Computed values

Compound	Space group	Case	Theory	Remark	Result	lab value
BaGeMgO4	#82	compare: mixture	BEEF-vdW	-	BEEF-vdW formation energy -2.404 eV/atom; BEEF-vdW ensemble spread in E_form 0.241 eV/atom; ensemble error estimate for the energy with respect to the mixture of competing phases 10 meV atom⁻¹; fraction of ensemble samples in which its formation from the competing phases is energetically favourable 0.0 %	-
FeF3	P-62c	-	r²SCAN+U	-	ΔH_f -2.52 eV/atom	FeF3 (R-3c): formation enthalpy -1041.8 kJ/mol (powder, 298.15 K, gas equilibrium measurements)
TiFe	Pm-3m	-	the RPA on formation and cohesion (on r²SCAN's orbitals)	-	RPA cohesive energy 4.76 eV/atom	-
AlBaFO4Sr2	#140	-	r2SCAN	-	D_calc 5.26 g cm⁻³; ΔE vs. competing phases -12 meV atom⁻¹; cohesive energy (E_coh) 5.75 eV/atom	-
B2 MnV	-	-	r2SCAN	-	highest magnetic moment on any atom 2.62 μ_B; volume magnetization μ_0M 0.09 T; absolute spin polarisation at the Fermi level 6 %	-
Mn6NiSnZn	#156	-	r2SCAN	-	volume 14.8 Å^3/atom	-
Co5Si2	#166	-	r2SCAN	-	D_calc 7.86 g cm⁻³; ΔE vs. competing phases 9 meV atom⁻¹; cohesive energy (E_coh) 4.97 eV/atom; DOS at the Fermi level 0.61 per eV per atom	-
CoO3Sr2	#132	-	r2SCAN	-	D_calc 4.80 g cm⁻³; ΔE vs. competing phases 175 meV atom⁻¹; cohesive energy (E_coh) 5.02 eV/atom	-
Be3Co13Mn2Si2	#139	transition: Curie	PBE force theorem, mean field	-	Curie temperature T_C in the mean-field approximation (force theorem) 1293 K	-
Heusler MnNi2Sn	#225	-	r2SCAN	-	in-plane strain for the best simple symmetry-conserving match to the cobalt (0001) substrate 0.6 %	-
SrMn2As2	P-3m1	-	r2SCAN	-	highest magnetic moment on any atom 4.07 μ_B; volume magnetization μ_0M 0.00 T; energy advantage of parallel spin alignment over the best alternative arrangement -305 meV per magnetic atom	ordered moment 3.6 μB (trigonal CaAl2Si2-type, for Mn, neutron diffraction)
MnNNi	#123	-	r2SCAN	-	highest magnetic moment on any atom 3.07 μ_B; volume magnetization μ_0M 0.00 T; absolute spin polarisation at the Fermi level 0.0 %; energy advantage of parallel spin alignment over the best alternative arrangement -88.1 meV per magnetic atom	-
manganosite (MnO)	-	-	r²SCAN+U	-	volume 11.0 Å^3/atom	volume 10.97 Å³/atom (diffraction)
BaFe2LaO6	#225	-	r2SCAN	-	volume 12.1 Å^3/atom	-
B2Fe2Y	#139	-	r2SCAN	the magnetic order is undecided	net magnetic moment μ 0.59 μ_B/atom	-
Cs2Mn3Te4	#72	-	r2SCAN	-	computed minimum direct energy gap 2.09 eV	-
Ba2Fe2O5	#123	-	r2SCAN	-	net magnetic moment μ 0.00 μ_B/atom	-
Hf2IrOsP2	#189	no spin	r2SCAN	-	volume 15.1 Å^3/atom	-
Heusler AlMnPd2	#225	-	r2SCAN	-	computed E_gap 0.00 eV	-
ZrNi4Be	P6/mmm	-	r2SCAN	-	ΔH_f -0.36 eV/atom	-
Ni5SiTa3	#193	-	r2SCAN	-	volume 12.8 Å^3/atom	-
As2O5Y4Zn2	#166	-	r2SCAN	-	D_calc 5.82 g cm⁻³; ΔE vs. competing phases 60 meV atom⁻¹; cohesive energy (E_coh) 5.70 eV/atom	-
Al3Co2Mn5	#123	-	r2SCAN	-	highest magnetic moment on any atom 3.80 μ_B; volume magnetization μ_0M 0.00 T; absolute spin polarisation at the Fermi level 0.0 %; energy advantage of parallel spin alignment over the best alternative arrangement -180 meV per magnetic atom	-
2H-CuFeO2	#194	-	r²SCAN+U	-	volume 11.4 Å^3/atom	volume 11.42 Å³/atom (diffraction)